{"compound": "hexagonal MoP (molybdenum phosphide)", "space_group": "P-6m2, #187", "system": "[0001] axis strained uniaxially by -0.8%", "method": "GGA-PBEsol", "remark": "without LO-TO splitting", "maximum zone-center phonon frequency (no LO-TO splitting) [cm⁻¹]": 416, "measured": "unstrained MoP (P-6m2): highest zone-centre phonon = 409 cm⁻¹ (single crystal, Raman at room temperature)"}
{"compound": "CuPt-ordered GaAlAs2", "space_group": "R3m, #160", "method": "PBE+D3(BJ)", "remark": "without LO-TO splitting", "maximum zone-center phonon frequency (no LO-TO splitting) [cm⁻¹]": 364}
{"compound": "hexagonal barium zirconium selenide", "system": "at 1 GPa", "method": "MACE-MPA-0 (machine-learned potential)", "remark": "without LO-TO splitting", "maximum zone-center phonon frequency (no LO-TO splitting) [cm⁻¹]": 239}
{"compound": "tetragonal TlNa2AgO2", "space_group": "I4mm, #107", "method": "r2SCAN+D4", "remark": "without LO-TO splitting", "maximum zone-center phonon frequency (no LO-TO splitting) [cm⁻¹]": 531}
{"compound": "Pb2AlNbO6", "space_group": "P4/mmm", "system": "+2% biaxial strain in the (001) plane, other dimensions held", "method": "GGA-PBE", "remark": "without LO-TO splitting", "maximum zone-center phonon frequency (no LO-TO splitting) [cm⁻¹]": 672}
{"compound": "trigonal AlBNP", "space_group": "P3m1, #156", "system": "+2% biaxial strain parallel to (0001)", "method": "PW91", "remark": "without LO-TO splitting", "maximum zone-center phonon frequency (no LO-TO splitting) [cm⁻¹]": 816}
{"compound": "trigonal Zn4S3Se", "space_group": "P3m1, #156", "system": "at 4.5 GPa", "method": "CHGNet 0.3.0 (machine-learned potential)", "remark": "without LO-TO splitting", "maximum zone-center phonon frequency (no LO-TO splitting) [cm⁻¹]": 298}
{"compound": "cuprite (cuprous oxide)", "method": "CHGNet 0.3.0 (machine-learned potential)", "remark": "without LO-TO splitting", "maximum zone-center phonon frequency (no LO-TO splitting) [cm⁻¹]": 518, "measured": "highest zone-centre phonon = 605 cm⁻¹ (cuprite, single crystal, infrared reflectance with Kramers-Kronig transformation)"}
{"compound": "tetragonal CuLaNb2O7", "space_group": "I-4m2, #119", "method": "SevenNet-l3i5 (machine-learned potential)", "remark": "without LO-TO splitting", "maximum zone-center phonon frequency (no LO-TO splitting) [cm⁻¹]": 766}
{"compound": "KLaHf2O6", "space_group": "Amm2", "method": "SevenNet-l3i5 (machine-learned potential)", "remark": "without LO-TO splitting", "maximum zone-center phonon frequency (no LO-TO splitting) [cm⁻¹]": 741}
{"compound": "tetragonal MoPt", "space_group": "P4/mmm, #123", "system": "lattice fixed to that of CoPt", "method": "MACE-MPA-0 (machine-learned potential)", "remark": "without LO-TO splitting", "maximum zone-center phonon frequency (no LO-TO splitting) [cm⁻¹]": 286}
{"compound": "orthorhombic Ti3NiPd2Ge3", "space_group": "Amm2, #38", "method": "MACE-MPA-0 (machine-learned potential)", "remark": "without LO-TO splitting", "maximum zone-center phonon frequency (no LO-TO splitting) [cm⁻¹]": 255}
{"compound": "tetragonal Cd2InAsO2", "space_group": "I4/mmm, #139", "method": "MACE-MPA-0 (machine-learned potential)", "remark": "without LO-TO splitting", "maximum zone-center phonon frequency (no LO-TO splitting) [cm⁻¹]": 396}
{"compound": "MgAl4ZrN6", "space_group": "Cm", "method": "PET-OMAD-S (machine-learned potential)", "remark": "without LO-TO splitting", "maximum zone-center phonon frequency (no LO-TO splitting) [cm⁻¹]": 742}
{"compound": "monoclinic GaAl3N4", "space_group": "Pm, #6", "system": "+2.25% biaxial strain parallel to (001)", "method": "GGA-PBEsol", "remark": "without LO-TO splitting", "maximum zone-center phonon frequency (no LO-TO splitting) [cm⁻¹]": 704}
{"compound": "tetragonal Zr2HgN2", "space_group": "P4mm, #99", "method": "PET-OMAD-S (machine-learned potential)", "remark": "without LO-TO splitting", "maximum zone-center phonon frequency (no LO-TO splitting) [cm⁻¹]": 560}
{"compound": "tetragonal barium titanate", "space_group": "P4mm, #99", "system": "(100) biaxial strain, ε_∥ = +3%, ε_⊥ = 0", "method": "rigid-ion Morse (force field)", "remark": "doubtful; without LO-TO splitting", "maximum zone-center phonon frequency (no LO-TO splitting) [cm⁻¹]": 604, "measured": "unstrained BaTiO3 (P4mm): highest zone-centre phonon = 519 cm⁻¹ (polycrystal, Raman)"}
{"compound": "hexagonal BN (boron nitride)", "space_group": "P-6m2, #187", "system": "+3% biaxial strain parallel to (0001)", "method": "GFN1-xTB (tight binding)", "remark": "without LO-TO splitting", "maximum zone-center phonon frequency (no LO-TO splitting) [cm⁻¹]": 1086, "measured": "unstrained BN (hexagonal, P63/mmc): highest zone-centre phonon = 1370 cm⁻¹ (Lorentz oscillator parameters from literature infrared data)"}
{"compound": "hexagonal AlP (aluminum phosphide)", "space_group": "P63/mmc, #194", "method": "GFN1-xTB (tight binding)", "remark": "doubtful: it relaxed to a cell whose proportions differ from the given one's by over 8%; without LO-TO splitting", "maximum zone-center phonon frequency (no LO-TO splitting) [cm⁻¹]": 461}
{"compound": "YCl3", "system": "sheet", "method": "r²SCAN", "remark": "without LO-TO splitting", "maximum zone-center phonon frequency (no LO-TO splitting) [cm⁻¹]": 312}
{"compound": "Al2NP", "space_group": "P3m1", "system": "-1.2% biaxial strain in the (0001) plane", "method": "PET-OMat-S (machine-learned potential)", "remark": "without LO-TO splitting", "maximum zone-center phonon frequency (no LO-TO splitting) [cm⁻¹]": 640}
{"compound": "rhombohedral InAlSb2", "space_group": "R3m, #160", "system": "at 0.5 GPa", "method": "MACE-MPA-0 (machine-learned potential)", "remark": "without LO-TO splitting", "maximum zone-center phonon frequency (no LO-TO splitting) [cm⁻¹]": 294}
{"compound": "LaTi2BiO6", "space_group": "R32", "method": "CHGNet 0.3.0 (machine-learned potential)", "remark": "without LO-TO splitting", "maximum zone-center phonon frequency (no LO-TO splitting) [cm⁻¹]": 531}
{"compound": "trigonal HfTiS4", "space_group": "P-3m1, #164", "system": "ε = +2.4% along [0001], all other strain components zero", "method": "PET-MAD-S 1.6+D3(BJ) (machine-learned potential)", "remark": "without LO-TO splitting", "maximum zone-center phonon frequency (no LO-TO splitting) [cm⁻¹]": 373}
{"compound": "wurtzite cadmium oxide", "space_group": "P63mc, #186", "method": "SevenNet-0 (machine-learned potential)", "remark": "without LO-TO splitting", "maximum zone-center phonon frequency (no LO-TO splitting) [cm⁻¹]": 419, "measured": "CdO (rocksalt, Fm-3m): highest zone-centre phonon = 262 cm⁻¹ (infrared measurements)"}
{"compound": "rutile titanium dioxide", "system": "(001) biaxial strain, ε_∥ = +1.5%, ε_⊥ = 0", "method": "GGA-PBE", "remark": "without LO-TO splitting", "maximum zone-center phonon frequency (no LO-TO splitting) [cm⁻¹]": 735, "measured": "unstrained TiO2 (rutile, P42/mnm): highest zone-centre phonon = 826 cm⁻¹ (single crystal, B2g mode)"}
{"compound": "monoclinic SnPtS4", "space_group": "P2/m, #10", "method": "SevenNet-l3i5+D3(BJ) (machine-learned potential)", "remark": "without LO-TO splitting", "maximum zone-center phonon frequency (no LO-TO splitting) [cm⁻¹]": 316}
{"compound": "zinc-blende GaAs", "space_group": "F-43m", "system": "-1.5% uniaxial strain along [111]", "method": "bond-order (force field)", "remark": "without LO-TO splitting", "maximum zone-center phonon frequency (no LO-TO splitting) [cm⁻¹]": 308, "measured": "unstrained GaAs (F-43m): highest zone-centre phonon = 269 cm⁻¹ (far-infrared ellipsometry)"}
{"compound": "monoclinic YGa5N6", "space_group": "Cm, #8", "method": "MACE-MPA-0 (machine-learned potential)", "remark": "without LO-TO splitting", "maximum zone-center phonon frequency (no LO-TO splitting) [cm⁻¹]": 650}
{"compound": "BiSbSe3", "system": "two-dimensional (2D) nanosheet", "method": "MACE-MPA-0 (machine-learned potential)", "remark": "without LO-TO splitting", "maximum zone-center phonon frequency (no LO-TO splitting) [cm⁻¹]": 215}
{"compound": "Sr2CuO2Br", "space_group": "R-3m", "method": "GGA-PBEsol", "remark": "without LO-TO splitting", "maximum zone-center phonon frequency (no LO-TO splitting) [cm⁻¹]": 645}
{"compound": "tetragonal Ta2WCrN2", "space_group": "P4mm, #99", "method": "PET-OMat-S (machine-learned potential)", "remark": "without LO-TO splitting", "maximum zone-center phonon frequency (no LO-TO splitting) [cm⁻¹]": 586}